Simulation summary

In experiments on Ag4CdGe2S7 (Cc), the volume is 22.37 Å³/atom (diffraction). At the r²SCAN+rVV10 level, Ag4CdGe2S7 [Cc] shows a volume of 22.2 Å³/atom.

According to r2SCAN, MgAlCrO4 spinel [Imma] has a volume of 9.9 Å³/atom.

At the r²SCAN+rVV10 level, hexagonal Sb2Te shows a volume of 31.8 Å³/atom.

According to r2SCAN, Hf2Pt3Zn [P4mm] has a volume of 17.1 Å³/atom.

According to r2SCAN, Sc2Te [P4/nmm] has a volume of 22.8 Å³/atom.

According to r²SCAN+rVV10, Mn3CrSe6 [R-3] has a volume of 20.6 Å³/atom.

According to r²SCAN+rVV10, Hg3Cd8RuSe12 [P1] (no spin) has a volume of 27.7 Å³/atom.

According to r²SCAN+rVV10, Ba2TmGaSe5 [Cmc2_1] has a volume of 28.7 Å³/atom.

At the r2SCAN level, HfTaN3 [Pnma] shows a volume of 10.6 Å³/atom.

According to r2SCAN, MgHfO3 [R-3] has a volume of 11.5 Å³/atom.

At the PBEsol level, La8MgGa7O24 [P-1] shows a volume of 11.8 Å³/atom.

At the r2SCAN level, Sr7YbCu16Si8Se32 [C2] shows a volume of 23.4 Å³/atom.

According to r2SCAN, Ag2BeSiTe4 [I-42m] (no spin) has a volume of 28.2 Å³/atom.

According to r2SCAN, Cs3Ca2I2Cl5 [I4/mmm] has a volume of 37.0 Å³/atom.

At the r2SCAN level, AgHgO2 [P-1] shows a volume of 15.2 Å³/atom.

At the r²SCANh level, Mg15ZnSn16P32 [I-4] shows a volume of 24.7 Å³/atom.

At the rev-vdW-DF2 level, Nb(NS2)8(AsF6)7F6 [C2/m] shows a volume of 16.0 Å³/atom.

At the r2SCAN level, Sc3InS6 [R3] shows a volume of 21.5 Å³/atom.

According to r²SCAN+rVV10, IrNb9S20 [P-1] has a volume of 19.6 Å³/atom.

As measured, BaY2ZnO5 (Pnma) has a volume of 13.81 Å³/atom (diffraction). According to r2SCAN, BaY2ZnO5 [Pnma] has a volume of 13.8 Å³/atom.

According to r²SCAN+rVV10, In3Te2Se2 [C2/m] has a volume of 27.8 Å³/atom.

According to r2SCAN, Ta3Ni4 [I4/mmm] has a volume of 13.7 Å³/atom.

At the r²SCAN+rVV10 level, AgZn2GaSe4 [I-42m] shows a volume of 23.4 Å³/atom.

At the r²SCANh level, Ga16Ge8SeS7 [I-4] shows a volume of 22.1 Å³/atom.